First-principles data

Pd6Au2Ag (C2/m), (100) surface, 8.4 Å film by HSE12s => density of states within about 0.2 eV of the Fermi level 0.715 states/eV per atom
MgYSc intermetallic (P4/nmm) by PBEsol => formation energy -0.02 eV/atom
Nb3SiN (Cmcm) by HSE06 => density of states within about 0.2 eV of the Fermi level 0.311 states/eV per atom
barium lutetium tantalum oxide (Ba2LuTaO6) (Fm-3m), W at the Ta position, 1 out of 4 by v2-sregTM => net spin moment of the cell 0.997 μB, largest spin moment on one atom 0.619 μB
hafnium bismuth antimonide (Hf4Bi7Sb) (I-42m) by PBEsol => formation energy -0.14 eV/atom
Sc4HfPd5 intermetallic (P4/mmm), (101) slab, d_slab = 12.8 Å by PBEsol => work function 3.80 eV
SrHfCu4Al2 (P-6m2), neutral Hf-on-Cu antisite (11-fold site), 32-atom cell by r2SCAN => mean outward shift of the defect site's first shell of neighbours 0.136 Å, largest shift of a host atom 0.484 Å
rubidium potassium cobalt hydride (Rb2KCoH6) (Fm-3m), neutral H monovacancy, 40 atoms/cell by PBEsol => net spin moment of the cell 1 μB, largest spin moment on one atom 0.478 μB
beta-B3Si, Pt at the B position (site 2 of 4), 1 out of 24 by HSE06 => calculated widest gap near the Fermi level 0.475 eV, calculated gap between filled and empty levels 0.000 eV; vs lab value: undoped B3Si (Imma): band gap 2.0 eV (diffuse reflectance)
(010)-oriented Sr2ZnNAs surface (P21/m), d_slab = 4.0 Å by MS-PBEl (remark: doubtful: it includes the strain energy of another functional's geometry) => surface energy 0.76 J/m2
(11-20)-oriented ordered K1.5Na1.5Bi surface (P3m1), d_slab = 5.6 Å by HSE06 => calculated smallest direct gap 0.671 eV
LaCuIrGe2 (I-4m2), Co substituting for Ir, 1 in 5 by PBEsol => substitution energy 0.26 eV
Ti4GaSn intermetallic (P-6m2), Ge at the Ga position, 1 out of 6 by LDA => density of states within about 0.4 eV of the Fermi level 1.018 states/eV per atom
Hf2ZnIn intermetallic (P4/mmm), (110) slab, d_slab = 4.3 Å by HSE06 => density of states within about 0.2 eV of the Fermi level 1.050 states/eV per atom
Mg2C3 (C2/m), (100) surface, 14.0 Å film by r2SCAN => surface energy 1.83 J/m2
ordered AgTaSe2.5S0.5 (Cm) by PBEsol => calculated band gap 0.00 eV
Rh3Co7 intermetallic (Amm2), (110) slab, d_slab = 7.8 Å by r2SCAN => work function 4.51 eV
lithium niobate-type ZnGeO3, Se at the Ge position, 1 out of 8 by B3LYP => calculated widest gap near the Fermi level 3.323 eV, calculated gap between filled and empty levels 3.323 eV
HfPt2NiSi4 (Pm), Al substituting for Si (next to 2 Ni), 1 in 16 by r2SCAN+SOC (remark: doubtful: it includes the strain energy of another functional's geometry) => substitution energy -0.39 eV
tin indium oxide (SnInO4) (I-4m2), Pb at the Sn position, 1 out of 5 by r2SCAN+D3(BJ) (remark: doubtful: it includes the strain energy of another functional's geometry) => substitution energy 2.87 eV
radium cadmium phosphide (RaCd2P2) (P-3m1), (11-20) slab, d_slab = 11.0 Å by BEEF-vdW => calculated smallest direct gap 0.508 eV
(11-20)-oriented GaAlNP surface (P3m1), d_slab = 7.0 Å by PBEsol => surface energy 0.45 J/m2
La2Pd6P, (0001) film, about 11 Å thick (on the ordered crystal's own axes), with Ni for the outermost Pd by PBEsol => mean distance to the nearest neighbour 2.386 Å, height between the outermost atoms 7.902 Å, distance from a replaced site to the nearest atom of the rest of the film 2.139 Å
Ba3In2O4S2 (I4/mmm) by PBEsol => volume 19.6 Å³/atom